Computed values

Formula	Symmetry	Case	observed	Theory	Remark	Result
Zn2SnSiO6	R3	-	-	MACE-MPA-0 (machine-learned potential)	-	K0 203 GPa
AlSb	F4̄3m	fixed GaSb cell	unstrained AlSb (4-coordinated, F-43m): bulk modulus 57.3 GPa	SevenNet-l3i5 (machine-learned potential)	-	K0 57 GPa
CsCoCl3	R-3m	-	-	DFT (PBEsol)	not the ground state	volumetric mass density 4.015 g cm⁻³; mean nearest-neighbour distance 2.621 Å; lattice parameter a 7.063 Å; lattice constant c 25.69 Å; avg. NN distance at the Co site (6 neighbors) 2.407 Å
Gd₂Au₂GaBi	P6̄m2	-	-	r2SCAN meta-GGA	-	total density of states (TDOS) at EF 0.478 states/eV per atom; spin polarization P close to the Fermi level 19.90 %; largest atomic spin magnetic moment 7.221 Bohr magnetons
ScSb3Se3Te3	Cm	-	-	PBE+D3(BJ)	-	E_form -0.4 eV per atom
MnCoNi₂	Pmmm	uniaxial strain ε = +0.5% along [001]	-	CHGNet 0.3.0 (machine-learned potential)	-	E_strain 0.150 meV/atom; applied uniaxial stress (σ > 0 for tension) 0.859 GPa
BaCuBi	P63/mmc	at 1 GPa	BaCuBi (P63/mmc) at ambient pressure: volume 30.43 Å³/atom (diffraction)	MACE-MPA-0 (machine-learned potential)	-	mean atomic volume 30 Å3/atom
MgCdZn₂S₄	P3m1	uniaxial strain ε = -1.5% along [0001]	-	PBE0@PBE	-	calculated direct gap Eg,dir 3.535 eV